Simulation summary

La2O3 (Pnma), -0.5% biaxial strain in the (100) plane | PBE0 | calculated band gap: 4.54 eV; vs experiment: unstrained La2O3 (P-3m1): band gap = 5.4 eV
rhombohedral TlUF6 (R-3) | PBEsol | elastic constant C44: 4.47 GPa | largest spin moment on one atom: 1.067 μB | Poisson's ratio (Hill average): 0.292 | longitudinal speed of sound in a polycrystal: 1.989 km/s | transverse speed of sound in a polycrystal: 1.077 km/s | elastic Debye temperature: 138.5 K
cubic CoRu2Sb (Fm-3m), biaxial ε∥ = +2%, (111) plane | rVV10 | orbital moment of the most magnetic element: 0.141 μB | energy relative to the unstrained cell: 12.45 meV/atom | mean in-plane stress, positive in tension: 6.421 GPa
Sc3BiO7 (Cmcm) | SevenNet-0 (machine-learned potential) | volume: 12.5 Å³/atom
monoclinic TaPt3Se8 (C2/m) | HSE06+D3(BJ) | volume: 20.3 Å³/atom
cubic MgNbOsAl (F-43m) | LDA | shear modulus (Hill average): 83.24 GPa | Young's modulus (Hill average): 217.9 GPa | elastic constant C11: 247.6 GPa | elastic constant C12: 161.1 GPa | elastic constant C44: 128.7 GPa
monoclinic Cd3SbI3 (Pm) | BLYP | energy of formation: -0.58 eV/atom
InAl4N2As3 (I-4m2) | vdW-DF3-opt2 | calculated band gap: 0.00 eV
monoclinic ordered ZnSe0.2Te0.8 (Cm), +2% uniaxial deformation along [001] | HSE06 | calculated band gap: 2.00 eV
cubic CdSc2O4 (Fd-3m), at p = 4 GPa | GLLB-SC | calculated band gap: 5.38 eV
TaNb2WS8 (Imm2) | r2SCAN+rVV10 | energy of formation: -1.19 eV/atom
NiAg2Cu3Sn6 (P3m1) | PBEsol | energy of formation: -0.09 eV/atom
CaIrAlO6 (P-31c) | r²SCAN | calculated band gap: 0.00 eV
cubic HfAl12 (Fm-3m) | PBEsol | reflectance at 589 nm: 65.34 % | refractive index at 589 nm: 3.207 | extinction coefficient at 589 nm: 4.395 | refractive index at 193 nm: 0.279 | extinction coefficient at 193 nm: 1.828
Ta4CrC4 (I4/m) | MACE-MPA-0 (machine-learned potential) | shear modulus (Hill average): 151.7 GPa | Young's modulus (Hill average): 380.1 GPa | elastic constant C11: 389.3 GPa | elastic constant C12: 164.9 GPa | elastic constant C13: 148.1 GPa | elastic constant C33: 654.9 GPa
rhombohedral LaMoN2 (R-3m) | MACE-MPA-0 (machine-learned potential) (remark: without LO-TO splitting) | top optical phonon: 492 cm-1
rhombohedral CClN (R3m) | HSE06+BSE | binding energy of the lowest direct exciton: 3.865 eV | energy of the lowest bright exciton: 4.597 eV | refractive index at 589 nm with excitons: 1.719
rhombohedral LuBiC3N6 (R3) | HSE06 (remark: doubtful) | hole mass (harmonic mean over directions): 2.407 m_e
Sn6Si3C (I-4m2), at 4 GPa | LDA | calculated band gap: 0.00 eV
trigonal Ir3CuAl6 (P3m1), biaxial ε∥ = +1%, (0001) plane | r²SCAN | density of states within about 0.2 eV of the Fermi level: 0.397 states/eV per atom | energy relative to the unstrained cell: 2.918 meV/atom | mean in-plane stress, positive in tension: 2.958 GPa
monoclinic ordered Zr0.5Ti1.5Pd2InSb (C2) | PET-OMat-S (machine-learned potential) | lowest optical phonon at the zone centre (negative if imaginary): 86.17 cm⁻¹
orthorhombic ZrGeO4 (Cmmm) | r²SCAN | mean electron mass: 0.39 m_e
rhombohedral Ba2SBr2 (R-3m) | LDA | shear modulus (Hill average): 14.36 GPa | Young's modulus (Hill average): 37.94 GPa | elastic constant C11: 61.35 GPa | elastic constant C12: 25.09 GPa | elastic constant C13: 28.40 GPa
MnPd5 (Amm2), +0.75% uniaxial strain along [100] | HSE06 (remark: doubtful: the result may have an error that comes from the set-up or the analysis) | largest spin moment on one atom: 4.480 μB
NiAs-type ZrTe | PBEsol | volume: 23.0 Å³/atom; vs experiment: volume = 22.75 Å³/atom (diffraction)
CsCl-type CaO | HSE06 | mean electron mass: 0.59 m_e; vs experiment: CaO (phase not stated): electron mass = 0.68 m_e (700 to 800 K, polaron, Hall mobility)
tetragonal ZrCrAl6 (P4/mmm) | PET-OMat-S (machine-learned potential) | lowest optical phonon at the zone centre (negative if imaginary): 140.9 cm⁻¹
2H-InAs, +3% uniaxial deformation along [0001] | HSE06 (remark: doubtful: the result may have an error that comes from the set-up or the analysis) | volume: 28.8 Å³/atom; vs experiment: unstrained InAs (F-43m): volume = 27.79 Å³/atom (diffraction)
C6H6IP (P21/m), -1.6% uniaxial strain along [010] | rVV10 | volume: 13.0 Å³/atom
cubic Sr3MnO (Pm-3m) | PBEsol | largest spin moment on one atom: 4.037 μB | Poisson's ratio (Hill average): 0.235 | longitudinal speed of sound in a polycrystal: 4.133 km/s | transverse speed of sound in a polycrystal: 2.431 km/s | elastic Debye temperature: 266.9 K
tetragonal Ce2CoNiN (P4/mmm) | PBEsol | net moment: 0.17 μB/atom
cubic ScCo2Sn (Pm-3m) | r²SCAN (remark: doubtful) | shear modulus (Hill average): 71.68 GPa | Young's modulus (Hill average): 180.2 GPa | highest zone-centre vibration of the computed cell: 297.1 cm⁻¹ | orbital moment of the most magnetic element: 0.040 μB | energy relative to the Fm-3m order: 151.7 meV/atom | Poisson's ratio (Hill average): 0.257